C8H32N4O16P4 [I-4] (under 4 GPa) was studied in rVV10, where its volume equals 7.7 Å³/atom. TlAgPtF6 [P312] was studied in PET-MAD-S 1.6 (machine-learned potential), where its volume equals 19.4 Å³/atom. Within SevenNet-0 (machine-learned potential), CoPd5 [R32] is found to have a volume of 14.9 Å³/atom. Mn6C2O [P4_2/mnm] was studied in r2SCAN, where its volume equals 11.0 Å³/atom. Al5N3PAs [Imm2] was studied in PBEsol, where its volume equals 14.1 Å³/atom. Ir6Ge2Si [P-62m] was studied in PET-OMat-S (machine-learned potential), where its volume equals 14.3 Å³/atom. Within optB86b-vdW, Pt7Pd [Fm-3m] (at 6 GPa) is found to have a volume of 15.0 Å³/atom. PtAg [R-3m] was studied in MS1, where its volume equals 15.6 Å³/atom. In2Ga3AlAs6 [C222] was studied in r2SCAN, where its volume equals 24.6 Å³/atom. Rb3RhH6 [Fm-3m] (at 3 GPa) was studied in MACE-MPA-0 (machine-learned potential), where its volume equals 14.8 Å³/atom. Within MACE-MPA-0 (machine-learned potential), Cd2SnO4 [C2/m] is found to have a volume of 14.0 Å³/atom. In the lab, Cd2SnO4 (Pbam) shows a volume of 12.51 Å³/atom (diffraction). Within PBEsol, SrAg6As2 [P4/mmm] (under 12 GPa) is found to have a volume of 17.3 Å³/atom. AlGa3N2As2 [R3m] was studied in LDA, where its volume equals 16.4 Å³/atom. A15 Nb3Sn [Pm-3n] (+0.8% uniaxial strain along [001]) was studied in r2SCAN, where its volume equals 18.7 Å³/atom. Experiment gives unstrained Nb3Sn (Pm-3n) a volume of 18.42 Å³/atom (diffraction). InAl6P7 [R3m] (+2% uniaxial strain along [11-20]) was studied in r2SCAN, where its volume equals 21.4 Å³/atom. Fe2Rh3Pt2Ni [Amm2] was studied in PET-OMat-S (machine-learned potential), where its volume equals 13.6 Å³/atom. Au2AgSn4 [R-3m] (under 3 GPa) was studied in PET-MAD-S 1.6 (machine-learned potential), where its volume equals 23.2 Å³/atom. NaLiNb2S4 [P-3m1] was studied in HSE06, where its volume equals 16.6 Å³/atom. B1 InAs was studied in SevenNet-0 (machine-learned potential), where its volume equals 23.8 Å³/atom. When InAs (F-43m) is measured, the volume is 27.79 Å³/atom (diffraction). Within PET-OMat-S (machine-learned potential), W4IrPt3 [Fmm2] (-1.6% uniaxial strain parallel to [010]) is found to have a volume of 15.3 Å³/atom. Within LDA+SOC, COSe [R3m] is found to have a volume of 19.8 Å³/atom. Within PBEsol, Ir3Co4Pt [P4mm] is found to have a volume of 12.4 Å³/atom. CrFe2Al [F-43m] was studied in LDA (remark: doubtful), where its volume equals 11.1 Å³/atom. Within PBEsol, CsK2TlCl4 [P2/m] (+1.5% isotropic strain within the (010) plane) is found to have a volume of 33.8 Å³/atom.